## trigonal AuCuSb2(10-10) (No. 164), 14.9 Å thick
PBE results
DOS within ~0.2 eV of EF: 0.344 states/eV per atom

## osbornite (TiN), (001) surface, 16.8 Å thick
MACE-MPA-0 (machine-learned potential) results
specific surface energy: 1.25 J/m2

## InCl (Cmcm), (100) surface, 8.6 Å film
LDA results
ionization potential: 5.49 eV

## orthorhombic Co2PdPt3Ni2 (No. 38)
EAM (force field) results
S-wave velocity of the polycrystalline material: 2.010 km/s
Debye temperature from elastic wave velocities: 288.4 K

## diamond-cubic Ge (No. 227)
PBE results
volume: 24.0 Å³ per atom
expt.: volume = 22.63 Å³/atom (298 K, diffraction)

## tetragonal ScY2AlN4 (No. 111), neutral vacancy on the Y sublattice, 32 atoms/cell
LDA results
remark: doubtful: the moment doesn't fit the electron count, so bands are partly filled on this k-mesh
net μ_spin per cell: 2.648 μ_B
maximum atom-resolved spin moment: 0.322 μ_B

## orthorhombic Hf2SnPbSi4O16 (No. 44)
PBE results
enthalpy of formation: -2.36 eV per atom

## tetragonal LiOH (No. 129), 2D sheet, 4-layer-thick film
HSE06@PBE results
ionization potential: 6.34 eV